Computed values

ScInN2 (I41/amd), (001) surface, 9.1 Å film
functional: DFT-PBEsol
electron affinity (EA): 3.6 eV

(112̄0) ordered Mg₀.₅Cd₀.₅Te surface (R3m), 9.3 Å thick layer
functional: DFT-HSE06
electron affinity (EA): 3.5 eV

(010) ordered PbZr₀.₅Ti₀.₅O₃ surface (Amm2), 4.0 Å thick layer
functional: DFT-r2SCAN
electron affinity (EA): 3.4 eV

(112̄0) ordered In₀.₅Al₀.₅Sb surface (R3m), 11.4 Å thick layer
functional: HSE06@PBE
electron affinity (EA): 3.9 eV

orthorhombic GeS (Pnma), sheet, 1 layer
functional: PBE0@PBE
electron affinity (EA): 2.7 eV
measured: GeS (Pnma): electron affinity = 4.11 eV (photoemission ionisation energy minus band gap)

(100) Al₃P₂As surface (I4̄m2), 3.9 Å thick layer
functional: HSE06@PBE
electron affinity (EA): 3.5 eV

(0001) hexagonal lanthanum chloride surface, 10.8 Å thick layer
functional: r2SCAN+D4
electron affinity (EA): 2.8 eV

argutite (germanium dioxide), (001) facet, 5.8 Å thick layer
functional: PBEsol+D3(BJ)
electron affinity (EA): 5.7 eV

monoclinic ZrO2 (P21/c), (010) surface, 7.8 Å film
functional: DFT-PBEsol
electron affinity (EA): 1.5 eV
measured: ZrO2 (phase not stated): electron affinity = 2.5 eV

ε-gallium selenide, isolated sheet, N = 4 layers
functional: PBE+D3(BJ)
electron affinity (EA): 4.1 eV
measured: GaSe (phase not stated): electron affinity = 3.35 eV

(112̄0) SnPbSSe surface (R3m), 8.4 Å thick layer
functional: DFT-PBEsol
electron affinity (EA): 3.6 eV

(010) ordered Zr₀.₅Ti₀.₅S₂ surface (P2₁/m), 3.7 Å thick layer
functional: DFT-PBEsol
electron affinity (EA): 4.8 eV

lithium aluminate (LiAlO₂) (P4₁2₁2), (001) facet, 4.7 Å thick layer
functional: PW91
electron affinity (EA): 2.6 eV

SnBiSbTe4 (R3m), sheet, 2 layers
functional: DFT-r2SCAN
remark: doubtful
electron affinity (EA): 4.2 eV

(110) zinc-blende aluminum nitride surface, 9.3 Å thick layer
functional: DFT-PBE
electron affinity (EA): 3.1 eV
measured: AlN (P63mc): electron affinity = 1.9 eV

(100) ordered AlP₀.₂As₀.₈ surface (I4̄), 13.4 Å thick layer
functional: HSE06@PBE
electron affinity (EA): 4.2 eV

(110) ordered Ge₀.₇₅Si₀.₂₅ surface (C2/m), 11.4 Å thick hydrogen-passivated film
functional: DFT-PBEsol
electron affinity (EA): 3.5 eV

(112̄0) AlGaInP₃ surface (P3m1), 5.9 Å thick layer
functional: DFT-PBEsol
electron affinity (EA): 5.0 eV

(010) Ga₂InN₃ surface (Imm2), 20.0 Å thick layer
functional: rev-vdW-DF2
electron affinity (EA): 5.4 eV

Ruddlesden-Popper Ba2SnO4 (I4/mmm), (001) surface, 13.2 Å film
functional: PW91
electron affinity (EA): 1.2 eV

GeSiO4 (Cmmm), (010) surface, 6.1 Å film
functional: HSE06@PBE
electron affinity (EA): 4.9 eV

(010) ordered CdS₀.₂₅Se₀.₂₅Te₀.₅ surface (Cm), 11.0 Å thick layer
functional: DFT-PBE
electron affinity (EA): 4.1 eV

indium phosphide (InP), film with its surfaces parallel to the (110) planes, approx. thickness 8 Å, As instead of the outermost P
functional: PBE+D3
electron affinity (EA): 3.8 eV

(112̄0) ordered AlP₀.₅As₀.₅ surface (P3m1), 5.9 Å thick layer
functional: PBE+D3(BJ)
electron affinity (EA): 4.5 eV

(0001) α-quartz silica surface, 5.5 Å thick layer
functional: revPBE
electron affinity (EA): 4.5 eV
measured: SiO2 (phase not stated): electron affinity = 0.9 eV

LiAgSe (P21), (100) surface, 12.3 Å film
functional: vdW-DF-cx
electron affinity (EA): 3.6 eV

(112̄0) ZnHgCdSe₃ surface (P3m1), 10.5 Å thick layer
functional: DFT-PBEsol
electron affinity (EA): 4.6 eV

Zn₂AsBr (R3m), isolated sheet, 1L nanosheet
functional: optB88-vdW
remark: doubtful
electron affinity (EA): 4.0 eV

Si5CGe4 (Imm2), (100) surface, 7.5 Å film
functional: PBEsol0
electron affinity (EA): 4.5 eV

(010) PbSiGe₂ surface (Cm), 4.2 Å thick layer
functional: DFT-r2SCAN
electron affinity (EA): 4.3 eV

ordered Hf₀.₅Zr₀.₅NCl (R3m), isolated sheet, 1L nanosheet
functional: DFT-PBE
remark: doubtful
electron affinity (EA): 4.8 eV

(112̄0) GeSi₃C₃Sn surface (P3m1), 6.7 Å thick layer
functional: revPBE
electron affinity (EA): 4.0 eV